Computed values

Cl$_6$HgKNaPb (space group R3) / DFT (r2SCAN) / heat of formation: -1.50 eV atom⁻¹
Ni9InSb2 (space group P-3m1) / AM05 (remark: doubtful: it includes the strain energy of another functional's geometry) / heat of formation: -0.20 eV atom⁻¹
As$_4$GeHgMgSi (space group I$\bar{4}$) / DFT (PBEsol) / stiffness matrix element C44: 37.58 GPa / highest Γ-point phonon frequency of the simulation cell: 374.0 cm^-1 / enthalpy of mixing ΔH$_{mix}$ from the I$\bar{4}$ end members MgHgSi$_2$As$_4$ and MgHgGe$_2$As$_4$: -0.110 meV per atom / ν (Hill average): 0.304 / polycrystalline longitudinal sound velocity: 4.288 km s⁻¹ / polycrystalline shear wave velocity: 2.274 km s⁻¹
GeMg$_2$O$_6$Sn (space group R3) / DFT (PBEsol) / polycrystalline longitudinal sound velocity: 7.209 km s⁻¹ / polycrystalline shear wave velocity: 4.045 km s⁻¹ / θ$_D$^el: 611.4 K
LiRhS$_2$ (space group P$\bar{3}$m1), +1.5% shear strain between [0001] and [1-100] / DFT (r2SCAN) / ΔE vs. the undeformed cell: 0.352 meV per atom / shearing stress (τ): 0.477 GPa
PbTiO3 (space group R3c) / DFT (LDA) / average volume per atom: 11.9 Å^3/atom; vs lab value: PbTiO3 (P4mm): volume = 12.67 Å³/atom (158 K, diffraction)
Hf2Ge (space group I4/mcm), -0.5% uniaxial strain along [110] / DFT (PBEsol) / D(E) averaged from about 0.2 eV below to about 0.2 eV above E$_F$: 0.394 states/eV per atom / ΔE vs. the undeformed cell: 0.320 meV per atom / axial stress under uniaxial loading (tensile positive): -1.107 GPa
BiSb$_3$Te$_6$ (space group Pm) / MACE-MPA-0+D3(BJ) (machine-learned potential) / K$_0$: 38 GPa; vs lab value: Bi0.5Sb1.5Te3 (alloy, R-3m): bulk modulus = 43.7 GPa (initial sample before powdering, 4 mass% excess Te, ultrasonic)